Computed values

Crystal  Symmetry  System  Theory  Remark  Result  observed
Ba2NdPaO6  Fm-3m  -  PBEsol  -  total magnetic moment per atom 0.30 Bohr magnetons per atom  -
Ti2VS4Se2  P3m1  -3% biaxial strain in the (0001) plane  PBE+D3(BJ)  doubtful  energy difference ΔE with respect to the unstrained lattice 13.08 meV atom⁻¹  -
monoclinic PdPt3GeSi3  Pm, monoclinic  under 16 GPa pressure  WC  -  density of electronic states g(E) within roughly 0.2 eV on either side of the Fermi level 0.228 states/eV per atom  -
rhombohedral Sn2PbAu2Mg  R3m, rhombohedral  -  RPBE  -  calculated E_gap 0.00 eV  -
SnYSbS4  -  two-dimensional structure, using the ScSnSbS4 cell parameters  PBEsol  -  calculated E_gap 0.99 eV  -
FeVO4  Cmmm  -  MACE-MPA-0 (machine-learned potential)  -  Voigt–Reuss–Hill shear modulus 77.64 GPa; Young's modulus E in the Hill approximation 201.4 GPa; Poisson's ratio (Hill) 0.297; v_L (polycrystal) 7.743 km/s; transverse sound velocity v_t of the polycrystalline aggregate 4.162 km/s; Debye temperature from elastic constants 630.9 K  -
monoclinic Ta2ScYO8  P2, monoclinic  +1.5% uniaxial deformation along [100], cell otherwise fixed  LDA  doubtful  hole effective mass m_h* harmonically averaged over directions 1.944 m₀; energy difference ΔE with respect to the unstrained lattice 2.126 meV atom⁻¹  -
NbWO5  Amm2  -  r2SCAN  -  density of electronic states g(E) within roughly 0.2 eV on either side of the Fermi level 0.406 states/eV per atom  -
monoclinic VMo3S7Se  Cm, monoclinic  -  GFN1-xTB (tight binding)  doubtful: it relaxed to a cell whose proportions differ from the given one's by over 8%  density of electronic states g(E) within roughly 0.4 eV on either side of the Fermi level 0.436 states/eV per atom  -
tetragonal Zn6K2O7  P42/mnm, tetragonal  +0.75% isotropic strain within the (100) plane  PBEsol  -  effective mass of electrons 0.22 m₀  -
ZrTiSn2Te8  -  sheet  HSE06  doubtful: this k-mesh is coarse for a metal  vacuum work function 5.23 eV  -
orthorhombic NbTiGe2Si2  F222, orthorhombic  -  AM05  -  density of electronic states g(E) within roughly 0.2 eV on either side of the Fermi level 0.276 states/eV per atom  -
tetragonal Hf2CaSr2O7  I4mm, tetragonal  -  PBE  -  effective mass of electrons 0.52 m₀  -
A15 trimolybdenum silicide  Pm-3n, cubic  -  r2SCAN  -  V/N 14.6 A^3/atom  volume = 14.64 Å³/atom (diffraction)
tetragonal Al2CoIr  P4/mmm, tetragonal  +3.6% [001] uniaxial strain  PBEsol  -  mean transverse normal strain -1.094 %  -
rock-salt ZrN  Fm-3m  -2.4% uniaxial strain along [001], other dimensions held  SevenNet-l3i5 (machine-learned potential)  without LO-TO splitting  highest-frequency Γ mode without LO–TO splitting 514 cm-1  -
MgGeN2  P21/c  +1% biaxial strain in the (010) plane  RPBE  -  effective mass of electrons 0.23 m₀  -
ZrGe3Si2N8  Pm  -  PBE  doubtful  hole effective mass m_h* harmonically averaged over directions 4.667 m₀  -
NiCu2Al2  R3m  on the lattice of AgCu2Al2  PBEsol  -  mean nearest-neighbour distance 2.595 Å; average distance from the Ni site to its 12 nearest neighbors 2.665 Å  -
orthorhombic NbHf2TaGe4  Pmmm, orthorhombic  -1.2% isotropic strain within the (001) plane  PET-MAD-S 1.6 (machine-learned potential)  -  V/N 17.3 A^3/atom  -
monoclinic ordered RuGe0.5Si0.5  P21, monoclinic  -3% isotropic strain within the (001) plane  PBEsol  -  energy difference ΔE with respect to the unstrained lattice 22.99 meV atom⁻¹; mean in-plane stress (negative in compression) -9.277 GPa  -
In3P2As  Cm  -1% biaxial strain in the (001) plane  GFN1-xTB (tight binding)  -  V/N 26.7 A^3/atom  -
tetragonal Tl2CaSi2  P4mm, tetragonal  using the CaIn2Si2 cell parameters  PBEsol  -  mean nearest-neighbour distance 2.801 Å; average distance from the Tl site to its 10 nearest neighbors 3.033 Å  -
cuprite dicopper oxide  -  -  PBEsol  -  V/N 12.6 A^3/atom  volume = 12.97 Å³/atom (diffraction)